First-principles data

- BaSrTi2O6 (Amm2), -4.5% uniaxial strain along [001]: rigid-ion Morse (force field) V/N 12 A^3/atom
- hexagonal PbSb (P-6m2, #187): TPSS V/N 29 A^3/atom
- SnSi5 (Cmc21): LDA V/N 23 A^3/atom
- tetragonal CoKNaF<sub>4</sub> (I4mm, #107): PET-OMat-S (machine-learned potential) V/N 15 A^3/atom
- orthorhombic MnO<sub>2</sub> (Pnnm, #58), +3% strain applied along the [001] axis: MACE-MPA-0 (machine-learned potential) (remark: doubtful) V/N 10 A^3/atom; vs experiment: unstrained MnO2 (P42/mnm): volume 9.25 Å³/atom (diffraction)
- trigonal SnGe<sub>4</sub>Si (P3m1, #156), (11-20) plane strained biaxially by -0.75%: GFN1-xTB (tight binding) V/N 25 A^3/atom
- ZrGe (Fm-3m): PET-MAD-S 1.6 (machine-learned potential) V/N 20 A^3/atom
- orthorhombic VNbSiGe (Pmm2, #25), at 10 GPa: PBEsol V/N 14 A^3/atom